lanthanum oxytelluride in I4/mmm; r²SCAN0; theoretical VBM–CBM gap: 3.7 eV
orthorhombic dibarium silicate in Pnma, on the r2SCAN structure; G₀W₀@r²SCAN, plus r²SCAN's shift by spin-orbit coupling; theoretical VBM–CBM gap: 7.5 eV
monoclinic silver orthovanadate, on the r2SCAN structure; DD-RSH-CAM with spin-orbit coupling; theoretical VBM–CBM gap: 2.7 eV
potassium triniobate in Cmcm, on the r2SCAN structure; r²SCANh; theoretical VBM–CBM gap: 3.9 eV; vs measured: optical gap 3.06 eV (solid-state synthesis, photocatalyst powder)
Ga4SnS7 in Pc; PBE0; theoretical VBM–CBM gap: 3.9 eV; vs measured: band gap 3.1 eV
caesium hexafluorohafnate in P$\bar{3}$m1; HSE06; theoretical VBM–CBM gap: 9.4 eV
orthorhombic silver niobium oxide in Pbcm, on the r2SCAN structure; HISS; theoretical VBM–CBM gap: 3.8 eV; vs measured: band gap 2.8 eV (polycrystal, UV-vis absorption)
CdSb-type zinc monoantimonide, on the r2SCAN structure; G₀W₀@HSE06; theoretical VBM–CBM gap: 0.7 eV; vs measured: band gap 0.5 eV (298 K)
TlAsSe₂ in P2₁/c, no. 14, r2SCAN+rVV10 optimized structure; HSE06 (remark: it relaxed far from the starting structure); theoretical VBM–CBM gap: 1.5 eV
3R-silver gallate; PBE0; theoretical VBM–CBM gap: 2.7 eV; vs measured: optical gap 2.38 eV (optical onset)
ilmenite ferrous titanate in R$\bar{3}$; HSEsol; theoretical VBM–CBM gap: 2.1 eV
rhombohedral neodymium aluminum oxide; RPBE (remark: 4f levels left out); theoretical VBM–CBM gap: 4.4 eV